Calculated properties

Q: What does PBE give for CsCl-type YZn?
A: The volume is 22.5 Å³ per atom.
Experimentally, YZn (Pm-3m) has a volume of 22.90 Å³/atom (diffraction).

Q: What does MACE-MPA-0 (machine-learned potential) give for KTlI2 in P-3m1?
A: The volume is 46.3 Å³ per atom.

Q: What does rev-vdW-DF2 give for SbB₂N₃ in P6₃/mmc?
A: The volume is 12.6 Å³ per atom.

Task: estimate the HSE06@PBE result for hafnium tungsten oxide (HfWO₅) in C2.
Answer: calculated band gap 4.27 eV

Q: What does HSE06@PBE give for In3GaO6 in R-3?
A: The calculated band gap is 2.61 eV.

Task: estimate the SCAN result for C38-type MnAlGe.
Answer: density of states within about 0.2 eV of the Fermi level 0.343 states/eV per atom, spin polarisation near the Fermi level 25.78 % and largest spin moment on one atom 2.247 μB
In experiments on it, the ordered moment is 1.7 μB (Cu2Sb type, for Mn, M(I) site).

Task: estimate the r2SCAN result for vanadium titanium silicide (VTi₃Si₄) in Pmmm.
Answer: volume 14.0 Å³ per atom

Q: What does r2SCAN give for TaFe2 in P63/mmc?
A: The density of states within about 0.4 eV of the Fermi level is 0.902 states/eV per atom, the spin polarisation near the Fermi level is 18.30 % and the largest spin moment on one atom is 2.384 μB.

Task: estimate the PET-OMat-S (machine-learned potential) result for Hf4C3N in R-3m (+1.2% biaxial strain in the (11-20) plane).
Answer: volume 12.6 Å³ per atom

Q: What does PET-OMat-S (machine-learned potential) give for AlAsO₄ in P3₁21 (ε = +1.6% along [0001], all other strain components zero)?
A: The energy relative to the unstrained cell is 0.954 meV/atom and the uniaxial stress, positive in tension is 1.275 GPa.

Task: estimate the PW91 result for zirconium hafnium oxide (ZrHfO₄) in P4̄m2.
Answer: volume 11.5 Å³ per atom

Task: estimate the PBE+D3(BJ) result for WSSe in P6̄m2 (+1.6% biaxial strain parallel to (0001)).
Answer: strain normal to the (0001) plane -0.580 %

Task: estimate the r²SCAN+rVV10 result for Sn₈SSe₄Te₃ in Pm.
Answer: hole mass (harmonic mean over directions) 0.438 m_e

Task: estimate the PBE result for RuZrMo4N6 in P3m1.
Answer: calculated band gap 0.00 eV

Q: What does vdW-DF-C09 give for hafnium titanium nitride (HfTiN) in Cmmm (+3% (001) biaxial strain, out-of-plane dimension fixed)?
A: The density of states within about 0.2 eV of the Fermi level is 0.471 states/eV per atom.

Q: What does PBE give for titanium gallium aluminum phosphide (TiGa₂AlP₄) in Pm (cell parameters taken from InGa₂AlP₄)?
A: The density of states within about 0.2 eV of the Fermi level is 0.425 states/eV per atom, the spin polarisation near the Fermi level is 50.65 % and the largest spin moment on one atom is 0.520 μB.

Task: estimate the PBEsol result for yttrium aluminum gallium nitride (Y₂AlGaN₄) in R3m (cell parameters taken from Y₂ScGaN₄).
Answer: mean distance to the nearest neighbour 2.274 Å and mean distance from the Al site to its 6 nearest neighbours 2.211 Å

Task: estimate the r2SCAN result for PdPtSeTe in Pmm2 (remark: doubtful: it includes the strain energy of another functional's geometry).
Answer: formation energy -0.32 eV per atom

Task: estimate the PBEsol result for LuScTaNbO₈ in P2 (+1.5% biaxial strain parallel to (010)).
Answer: energy relative to the unstrained cell 4.958 meV/atom and mean in-plane stress, positive in tension 4.662 GPa

Q: What does PBEsol give for Mg4H7F in Amm2 (-1% uniaxial strain along [010])?
A: The lattice constant a is 6.043 Å, the lattice constant b is 6.267 Å, the lattice constant c is 6.393 Å, the density is 1.691 g/cm³, the mean distance to the nearest neighbour is 1.923 Å and the shortest distance from H to its first shell of neighbours is 1.907 Å.

Q: What does PBEsol give for aluminum vanadium carbide (AlVC₂) in P3m1 (uniaxial strain ε = -1% along [0001])?
A: The magnetic moment is 0.02 μB per atom.

Task: estimate the PBEsol result for a 2D sheet of chromium selenide (Cr₃Se₄).
Answer: work function 5.12 eV

Task: estimate the PBEsol result for Mo.
Answer: volume 15.3 Å³ per atom
In the lab, it shows a volume of 15.58 Å³/atom (diffraction).

Task: estimate the HSE06@PBE result for LiTl2Bi3Se6 in C2/m (-0.75% biaxial strain in the (010) plane).
Answer: calculated smallest direct gap 1.074 eV

Q: What does PET-OMAD-S (machine-learned potential) give for Cd2Zn6SeS5Te2 in Cmm2 (+2% biaxial strain in the (001) plane)?
A: The volume is 23.3 Å³ per atom.

Q: What does Stillinger-Weber (force field) give for HgCd₃S₃Se in P3m1 (remark: without LO-TO splitting)?
A: The highest zone-center phonon is 368 cm⁻¹.

Q: What does PBE give for potassium lead tin bromide (K₂PbSnBr₆) in P4/mmm?
A: The lowest optical phonon at the zone centre (negative if imaginary) is -52.25 cm⁻¹.

Task: estimate the GW (G₀W₀@PBEsol) result for hafnium zirconium oxide (Hf₃ZrO₈) in P4̄m2.
Answer: calculated band gap 6.11 eV

Q: What does PBE give for Na₂Ge₂Cl₃Br₃ in P4̄m2 (remark: doubtful: the gap is so narrow that the bands may be inverted)?
A: The hole mass (harmonic mean over directions) is 0.028 m_e.

Q: What does PBEsol give for Na₄Cr₄PAs₃ in Pmm2 (uniaxial strain ε = +1.6% along [001])?
A: The longest distance from Na to its first shell of neighbours is 3.648 Å and the mean transverse strain is -0.403 %.

Task: estimate the HSE06@PBE result for HfGeSiO₆ in P2.
Answer: calculated smallest direct gap 6.405 eV

Task: estimate the PBE0 result for ScGe₂SbSe₅ in P3m1.
Answer: calculated smallest direct gap 1.572 eV